Computed values

Formula	Symmetry	Case	Method	Remark	Calculated E$_{g}$ (direct) [eV]	measured
boron nitride	P$\bar{6}$m2	-	HSE06@PBE	-	5.804	BN (hexagonal (layered), P63/mmc): smallest direct gap = 6.42 eV (film, 300 K, photocurrent excitation spectroscopy)
zinc oxide	F$\bar{4}$3m	(110)-oriented surface, 9.8 Å film	HSE06@PBE	-	2.696	bulk ZnO (zinc blende, F-43m): band gap = 3.27 eV
HfSiC2	P3m1	(11-20) surface, 5.0 Å film	WC	-	0.562	-
Pb$_{5}$SSe$_{2}$Te$_{2}$	R3m	(010)-oriented surface, 6.6 Å film	LDA	-	0.615	-
GeSi$_{5}$	P3m1	(11$\bar{2}$0)-oriented surface, 7.8 Å film, hydrogen-capped	optB88-vdW	-	1.319	-
t-zirconia	-	(100)-oriented surface, 3.6 Å film	vdW-DF-cx	-	3.704	ZrO2 (tetragonal, P42/nmc): smallest direct gap = 5.87 eV (film, nanostructure, 5 nm layers in Al2O3 nanolaminate, Al2O3 absorption subtracted, optical transmission and reflection)
Mg$_{4}$ZnO$_{5}$	C2/m	(100)-oriented surface, 17.2 Å film	PBEsol	-	0.282	-
rutile TiO2	P42/mnm	(101) surface, 5.0 Å film	PBEsol	-	2.532	bulk TiO2 (rutile, P42/mnm): smallest direct gap = 3.2 eV
cubic zinc sulfide	-	(110)-oriented surface, 7.6 Å film	HSE06	-	3.723	bulk ZnS (sphalerite, F-43m): band gap = 3.6 eV
ZrSiC$_{2}$	P6$_{3}$mc	(10$\bar{1}$0)-oriented surface, 8.8 Å film	HSE06@PBE	-	1.338	-
lutetium pyrosilicate	C2/m	(110)-oriented surface, 15.9 Å film	HSE06@PBE	-	5.897	bulk Lu2Si2O7 (C2/m): optical gap = 7.15 eV (10 K, exciton peak in synchrotron VUV luminescence excitation)
SnGeSiN4	P21/m	(100) surface, 14.2 Å film	PBEsol	doubtful: the gap is so narrow that the bands may be crossed or inverted	0.111	-
wurtzite CdS	P63mc	(11-20) surface, 8.3 Å film	PBE0@PBE	-	3.526	bulk CdS (P63mc): band gap = 2.4 eV (bulk)
strontiofluorite (strontium fluoride)	-	(311)-oriented surface, 10.6 Å film	LDA	-	5.399	-
K2Sb2HfS6	P-3	(10-10) surface, 17.6 Å film	PBEsol	-	1.572	-
Al$_{2}$NP	R3m	(11$\bar{2}$0)-oriented surface, 6.9 Å film	HSE06	-	2.226	-